Simulation summary

formula, symmetry, system, functional, remark, theoretical band gap [eV], lab value
Ca2MgAsSb, Cmc21, at 6 GPa, revM11, -, 5.72, -
NiTi2La, "P4/mmm, #123", with the lattice vectors of LaSc2Ni, HISS+SOC, -, 0.00, -
TaTlK2Se4, "I-42m, #121", "(001) biaxial strain, ε = -2.4%", TASK, -, 2.99, -
Ra4SO3, C2/m, -, HSE06, -, 2.25, -
CH2ClF, P21, -, HLE16, -, 7.04, -
double perovskite YNaCs2Cl6, -, -, HSE06@PBE, -, 6.70, -
Al2AgCuCo4, "Cmmm, #65", -, optB88-vdW, -, 0.00, -
TiGeO4, "I-4m2, #119", "(001) biaxial strain, ε = -3%", Hartree-Fock, -, 13.75, -
VBiO4, "I41/a, #88", with the lattice vectors of InVO4, GW (G0W0 from r2SCAN), -, 2.57, -
Sn2GePb5, "Pm, #6", "(001) biaxial strain, ε = +1.5%", HSE06, -, 0.00, -
Sr2CaPd3Si6, C2/m, -, AM05, -, 0.00, -
SnCaCl4, "C2/m, #12", -, HSEsol, -, 3.73, -
AlSc2N3, "I4/mmm, #139", -, WC, -, 0.21, -
chalcopyrite CuGaSe2, I-42d, -, DD-RSH-CAM, -, 1.78, "band gap = 1.7 eV (chalcopyrite, 298 K)"
InPt5P, "P4/mmm, #123", with the lattice vectors of Pt5AlP, HSE06, -, 0.00, -
Sn3Cd3S4Se2, "P3m1, #156", with the lattice vectors of Pb3Sn3S4Se2, HSE06, -, 0.87, -
AlBiSe3, "R3m, #160", -, r2SCANh, -, 1.33, -
La3CSb, "Pm-3m, #221", -, MS1, -, 0.00, -
GaAl4N5, R3m, -, GAM, -, 3.24, -
Sb2GaP3, "R3, #146", with the lattice vectors of In2GaP3, HSE06, -, 0.00, -
Hf4ZrS9Te, P3m1, -1.5% uniaxial strain along [11-20], optB88-vdW, -, 0.00, -
orthorhombic CuGeO3, -, -, PBEsol+DMFT, not the ground state, 3.04, "band gap = 3.5 eV (orthorhombic chain germanate, optical absorption)"
ordered Sc0.8Al0.2N, "I4/m, #87", -, HSE06, -, 1.31, -
Nb2TiMo2, I4/mmm, -, HSE06, -, 0.00, -